r2SCAN predicts that NaTl2MoF6 [Fm-3m] has a cell volume per atom of 15.9 A^3/atom. As measured, it has a volume of 16.17 Å³/atom (diffraction).

r2SCAN predicts that orthorhombic ZrFe$_{2}$SiB [Cmcm] has a cell volume per atom of 12.9 A^3/atom.

r2SCAN gives tetragonal Mn$_{6}$Ru$_{2}$Zn intermetallic [I4/mmm] a cell volume per atom of 13.9 A^3/atom.

r2SCAN+D4 predicts that rhombohedral bismuth(III) oxide [R$\bar{3}$c] has a cell volume per atom of 15.9 A^3/atom. As measured, Bi2O3 (P-421c) has a volume of 16.91 Å³/atom (diffraction).

PBE gives α-Al$_{4}$SiC$_{4}$ a cell volume per atom of 11.4 A^3/atom. In experiments on it, the volume is 11.20 Å³/atom (298 K, diffraction).

HSE06 gives delafossite AgLuO$_{2}$ a cell volume per atom of 15.8 A^3/atom.

PBE predicts that Y(BH4)H2 [P-3] has a cell volume per atom of 10.4 A^3/atom.

r2SCAN+rVV10 predicts that MgNi2Se4 [C2/m] has a cell volume per atom of 19.2 A^3/atom.

r2SCAN+rVV10 predicts that triclinic magnesium tellurite [P1] has a cell volume per atom of 15.2 A^3/atom.

r2SCAN+rVV10 gives cubic gadolinium arsenide [Fm$\bar{3}$m] a cell volume per atom of 25.2 A^3/atom. Experiment gives GdAs (Fm-3m) a volume of 25.08 Å³/atom (diffraction).

PBEsol predicts that Lu2Co9Pt7 [I4/mmm] has a cell volume per atom of 13.4 A^3/atom.

PBE predicts that orthorhombic lithium tetrafluoronickelate(II) [Imma] has a cell volume per atom of 10.6 A^3/atom.